Computed values

## HfPt [#51]
HISS results
average volume per atom: 18.3 Å3/atom
measured: HfPt (Pm-3m): volume = 16.85 Å³/atom (diffraction)

## CrC2 [P6/mmm], on the lattice of CrB2
DFT (r2SCAN) results
lowest optical phonon frequency at Γ (imaginary shown as negative): -592.9 cm-1

## RhIn₆ [#123]
HISS+SOC results
calculated band gap: 0.00 eV

## Y₂Mn₂CoCuGe₄ [#21]
DFT (r2SCAN) results
mass per unit volume: 6.812 g/cc
mean NN distance: 2.563 Å
length of lattice vector a: 5.683 Å
b lattice parameter: 10.57 Å
length of lattice vector c: 5.687 Å
Cu-site bond length averaged over the 4 nearest neighbours: 2.478 Å

## ScZrW₄ [#216]
vdW-DF3-opt2 results
lowest optical phonon frequency at Γ (imaginary shown as negative): 128.1 cm-1

## K₅AuI₃Br [#8]
DFT (r2SCAN) results
average volume per atom: 41.4 Å3/atom

## Ag₃TaS₂Te₂ [#5]
mBEEF results
formation energy per atom: -0.34 eV/atom

## HfTi₃Rh₄As₄ [#215]
SOGGA11 results
electron band mass: 0.69 m₀

## Te₄As₃PCl₄ [#156]
HSE06+D3 results
calculated band gap: 1.70 eV

## Nb₃Zn [#223]
WC results
formation energy per atom: 0.00 eV/atom

## K₃In₂Br₅ [#139], sheared by +1.12% between the [110] and [001] axes
CAM-B3LYP results
total energy per atom referenced to zero strain: 0.069 meV per atom
shear component of the stress tensor: 0.052 GPa

## B₃AlN₂As₂ [#8]
hybrid DFT (HSE06) results
remark: without LO-TO splitting
highest Γ-point phonon frequency: 924 cm-1